First-principles data

We ran GFN1-xTB (tight binding) on Ge3Si11 (R3m) (+0.5% uniaxial strain along [0001]) and found that its electron band mass is 0.34 m0.

When InIO3 (P63, #173) is calculated with RPBE, the theoretical bandgap is 0.00 eV.

We ran SCAN on HfZrN2 (P4/nmm, #129) and found that its DOS within ~0.2 eV of EF is 0.300 states/eV per atom.

We ran SCAN on rock-salt CrN (Fm-3m) (remark: not the ground state) and found that its DOS within ~0.2 eV of EF is 0.185 states/eV per atom, its ⟨vF⟩ is 2.905 10⁵ m/s, its spin polarisation in the vicinity of the Fermi level is 61.77 % and its maximum local spin moment is 2.810 μB. As measured, it has an ordered moment of 2.4 μB (for Cr, in the orthorhombic phase below the Néel point, by neutron diffraction).

When CaCd2P2 (P-3m1, #164) (at 1.5 GPa) is calculated with PBE+D3, the electron band mass is 0.13 m0.

We ran SevenNet-0 (machine-learned potential) on HfAlC2 (R-3m, #166) and found that its G_VRH is 110.3 GPa, its polycrystalline Young's modulus (Hill) is 283.2 GPa, its C11 is 414.6 GPa, its C12 is 158.3 GPa, its C13 is 123.9 GPa and its C33 is 339.0 GPa.

When WMoS3Se (P3m1, #156) (-1.2% uniaxial strain along [0001]) is calculated with PBE+D3(BJ), the lattice parameter a is 3.183 Å, the lattice constant c is 24.24 Å, the theoretical density is 7.102 g cm⁻³, the mean NN distance is 2.425 Å, the shortest W–X distance (X in the first shell) is 2.405 Å and the longest W bond length in the first coordination shell is 2.525 Å.

We ran GGA-PBEsol on AlBN2 (Cm, #8) (+1.5% uniaxial strain along [010]) (remark: doubtful) and found that its harmonic mean of the directional hole effective masses is 0.969 m0.

When La2PbTiO6 (R-3, #148) is calculated with r2SCAN+rVV10, the ΔEf is -3.09 eV atom⁻¹.

We ran HSEsol on a sheet of Bi2S3 (on the lattice of Bi2Se3) and found that its ionization potential is 7.07 eV.

When ZnIn2SiO6 (I4/m, #87) is calculated with PW91, the theoretical bandgap is 0.94 eV.

When Hf5C2N3 (R-3m, #166) (-4.5% biaxial strain in the (0001) plane) is calculated with GGA-PBEsol, the DOS within ~0.2 eV of EF is 0.229 states/eV per atom.

When cubic barium titanate (Pm-3m, #221) is calculated with rev-vdW-DF2, the theoretical minimum vertical band gap is 1.981 eV. Experiment gives it a band gap of 3.41 eV (thermal gap from high-temperature equilibrium conductivity (above 600 C), conductivity minimum vs PO2).

We ran GGA-PBEsol on NbPF (Cmmm, #65) and found that its lattice parameter a is 7.687 Å, its lattice parameter b is 9.213 Å, its lattice constant c is 2.699 Å, its theoretical density is 4.965 g cm⁻³, its mean NN distance is 2.271 Å and its shortest Nb–X distance (X in the first shell) is 2.156 Å.

When RbInSiO4 (P63, #173) is calculated with r²SCAN, the electron band mass is 0.48 m0.

When ζ′-Au5Sn (-0.75% biaxial strain in the (0001) plane) is calculated with GGA-PBEsol, the DOS within ~0.2 eV of EF is 0.244 states/eV per atom.